DFT results

PBEsol predicts that a (100) slab of GaNi₄Pt₄ (#139) (slab thickness = 7.8 Å) has a workfunction of 4.9 eV. r2SCAN gives YAgS2 (P212121) a unit cell dimension a of 4.081 angstrom, a unit-cell edge length b of 6.596 angstrom and a c of 13.21 angstrom. SCAN predicts that a neutral Mo-on-W antisite defect (MoW) in MoWGeSi₃ (#99) (24-atom host supercell) has an average DOS within approximately ±0.4 eV of the Fermi level of 0.112 states/eV per atom. PBEsol gives cubic cesium sodium lanthanum bromide a mean clamped-ion dielectric constant of 3.102, a direction-averaged n(0) of 1.761 and a Δn (n_e − n_o) of 0.000. r2SCAN predicts that Zn substituting for Ga in FeNiGa2 (P4/mmm) (1 in 16) has a unit cell dimension a of 3.990 angstrom, a c of 2.940 angstrom, a doped-site bond distance d_avg, averaged over the 8 nearest neighbours of 2.498 angstrom and a change in average atomic volume of -0.125 %. r²SCAN+D3(BJ)+SOC predicts that a (110) slab of CuIr₂Sc₃ (#123) (slab thickness = 6.7 Å) has a workfunction of 4.0 eV. r²SCAN+D3(BJ) predicts that Cl replacing Te (ClTe) (site 3 of 3) in Pt₂TiSe₃Te₃ (#156) (sublattice concentration 1/12) has an energy of substitution of -0.1 eV. LDA gives a neutral Si interstitial in SnSi4 (Imma) (50-atom cell, Si-rich) (remark: doubtful: it includes the strain energy of another functional's geometry) a defect formation energy of 2.6 eV. r2SCAN gives a (100) slab of MoWVGe₆ (#42) (slab thickness = 4.6 Å) an average DOS within approximately ±0.2 eV of the Fermi level of 0.603 states/eV per atom. LDA gives VCrIrSi (F-43m) (remark: doubtful: it includes the strain energy of another functional's geometry) a ΔH_f of -0.5 eV per atom. HSE06 gives a (100) slab of Ru₃Cr (#44) (slab thickness = 4.0 Å) (remark: doubtful: it includes the strain energy of another functional's geometry) a surface formation energy of 3.2 J/m^2. PBEsol+DMFT predicts that Heusler Co₂TiSi has a largest lasting magnetic moment of any d shell in the paramagnetic regime of 0.443 μ_B, a highest instantaneous on-site magnetic moment of the d electrons of 1.417 μ_B and an effective mass enhancement of 1.776. When TeO2 (P212121) is measured, a = 4.343 Å (single crystal, 296 K, single-crystal X-ray diffraction, on the paper's own axes). HSE06 gives gamma-tellurium(IV) oxide a unit cell dimension a of 4.467 angstrom, a unit-cell edge length b of 4.911 angstrom and a c of 8.879 angstrom. r²SCAN+rVV10 predicts that a (100) slab of CoIr₂ (#12) (slab thickness = 14.0 Å) has a workfunction of 5.1 eV. r2SCAN predicts that SrRhGe3 (I4mm) has a ΔH_f of -0.6 eV per atom. HSE06 predicts that a (001) slab of Ni₄SrP₂ (#136) (slab thickness = 7.0 Å) has a workfunction of 3.4 eV.